We ran DFT-PBEsol on NaNbO3 in P4mm (+5.4% shear strain between [001] and [110]) (remark: doubtful) and found that its harmonic average of the effective mass of holes over crystal directions is 1.591 mₑ.
When trigonal ordered Ga0.5Al0.5Te0.375Se0.125S0.5 in P3m1, #156 (-4.5% uniaxial strain parallel to [11-20]) is calculated with rev-vdW-DF2 (remark: doubtful), the electron band mass is 0.49 mₑ.
We ran DFT-PBEsol on orthorhombic Ti3NbSi2 in Cmcm, #63 and found that its N(E) within ~0.4 eV of EF is 0.599 states/eV per atom and its energy relative to the Fmm2 ordering is -0.071 meV atom⁻¹.
When tetragonal MnFe2PdPt2 in P4mm, #99 (constrained to the MnFe2PdNi2 lattice) is calculated with r2SCAN-L, the magnetic moment per atom is 1.76 Bohr magnetons per atom.
We ran DFT-PBEsol on orthorhombic ordered MgSe0.25S0.25Te0.5 in Aem2, #39 and found that its formation energy from the elements is -1.05 eV per atom.
When rhombohedral CaSiH6 in R-3, #148 is calculated with M08-SO, the computed band gap is 5.17 eV.
When Hg2MgSTe2 in I-4m2 is calculated with GAM, the average volume per atom is 34.2 Å³/atom.
We ran PET-OMat-S (machine-learned potential) on Y4Hf3 in I4/mmm (+1% biaxial strain in the (001) plane) and found that its E_strained − E_unstrained is 1.028 meV atom⁻¹ and its mean biaxial stress (tension positive) is 0.597 GPa.
When monoclinic In2F3 in C2/m, #12 (+0.75% (001) biaxial strain) is calculated with SevenNet-l3i5 (machine-learned potential), the average volume per atom is 19.7 Å³/atom.
We ran hybrid DFT (HSE06) on trigonal Hg3Zn3Se4Te2 in P3m1, #156 (-1.5% uniaxial strain parallel to [0001]) and found that its computed band gap is 0.60 eV.
We ran DFT-PBEsol on low-temperature orthorhombic lanthanum cuprate and found that its formation energy from the elements is -2.69 eV per atom.
We ran MACE-MPA-0 (machine-learned potential) on monoclinic Ti2Fe3Co2 in Cm, #8 and found that its formation energy from the elements is -0.11 eV per atom.
We ran PBEsol+DMFT on tetragonal Fe2PtAl3 in P4/mmm, #123 and found that its maximum long-time d-shell magnetic moment in the paramagnetic phase is 0.338 μB, its largest equal-time local magnetic moment of any d shell is 1.635 μB and its mass enhancement m*/m is 1.439.
When hexagonal ordered Cd0.5Zn0.5S0.5Se0.5 in P63mc, #186 is calculated with hybrid DFT (HSE06) (remark: doubtful: two programs disagree under PBEsol), the lattice constant c is 13.39 Å.
When monoclinic Ti2MoTe6 in C2/m, #12 is calculated with rVV10, the formation energy from the elements is -0.41 eV per atom.
When hexagonal YAl2Ga6 in P6/mmm, #191 is calculated with DFT-PBEsol (remark: doubtful: the k-mesh, or the interpolation on it, may be too coarse), the N(E) within ~0.2 eV of EF is 0.389 states/eV per atom.
We ran MACE-MPA-0 (machine-learned potential) on hexagonal Mn2Ge in P-62m, #189 (remark: doubtful: it relaxed to a cell whose proportions differ from the given one's by over 8%) and found that its average volume per atom is 13.6 Å³/atom.
We ran PET-MAD-S 1.6 (machine-learned potential) on rhombohedral SrAg6F8 in R-3, #148 and found that its bulk elastic modulus is 62 GPa.
When Zr4RuAlC2 in P-6m2 is calculated with vdW-DF2, the N(E) within ~0.2 eV of EF is 0.636 states/eV per atom.
When hexagonal Sc3CoIn3Ge2 in P-62m, #189 is calculated with DFT (LDA) (remark: doubtful: it includes the strain energy of another functional's geometry), the formation energy from the elements is -0.58 eV per atom.
When Hf2CrMn in Fm-3m (-3% uniaxial strain along [111]) is calculated with PBEsol+DMFT, the maximum long-time d-shell magnetic moment in the paramagnetic phase is 1.806 μB, the largest equal-time local magnetic moment of any d shell is 2.543 μB and the mass enhancement m*/m is 2.616.
We ran PBEsol+DMFT on tetragonal Y2Pd2O5 in P42/m, #84 (constrained to the Y2Co2O5 lattice) and found that its maximum long-time d-shell magnetic moment in the paramagnetic phase is 0.000 μB and its largest equal-time local magnetic moment of any d shell is 0.872 μB.
When monoclinic ordered Si2Se2.5S0.5 in C2/m, #12 is calculated with MACE-MPA-0 (machine-learned potential) (remark: doubtful: it relaxed to a cell whose proportions differ from the given one's by over 8%; without LO-TO splitting), the highest Γ-point phonon frequency is 346 cm^-1.
We ran DFT (r2SCAN) on orthorhombic MgNi2 in Pnma, #62 and found that its average volume per atom is 12.3 Å³/atom. Experiment gives MgNi2 (P63/mmc) a volume of 13.29 Å³/atom (diffraction).
We ran DFT-PBEsol on Sn3Cd2SeTe4 in R3m and found that its mass per unit volume is 6.846 g/cm³, its ⟨dNN⟩ is 3.027 Å, its unit-cell parameter a is 4.332 Å, its lattice constant c is 52.39 Å and its mean distance between the cadmium site and the 6 closest atoms is 3.016 Å.
When hexagonal Y3RuZn3Ge2 in P-62m, #189 is calculated with DFT (r2SCAN), the N(E) within ~0.2 eV of EF is 0.449 states/eV per atom.
When monoclinic Sr3Mg2P4 in C2/m, #12 (+2% (100) biaxial strain) is calculated with PET-OMat-S (machine-learned potential), the average volume per atom is 25.5 Å³/atom.
We ran DFT (r2SCAN) on monoclinic ordered ZnS0.5Se0.5 in Cm, #8 and found that its computed band gap is 2.04 eV.
When VMo2TaSe8 in P3m1 (-1.5% uniaxial strain along [11-20]) is calculated with PBEsol+SOC, the N(E) within ~0.4 eV of EF is 0.319 states/eV per atom, the max. atomic spin moment ms is 0.877 μB and the maximum absolute local orbital moment is 0.009 μB.
When trigonal LaNiO6I in P312, #149 is calculated with r2SCAN+rVV10, the electron band mass is 0.82 mₑ.
When cubic In2MnZnF6 in Fm-3m, #225 (-3% uniaxial strain parallel to [110]) is calculated with PBEsol+U, the magnetic moment per atom is 0.50 Bohr magnetons per atom.
We ran DFT (LDA) on tetragonal MgPd5Ag2 in I4/mmm, #139 and found that its average volume per atom is 14.8 Å³/atom.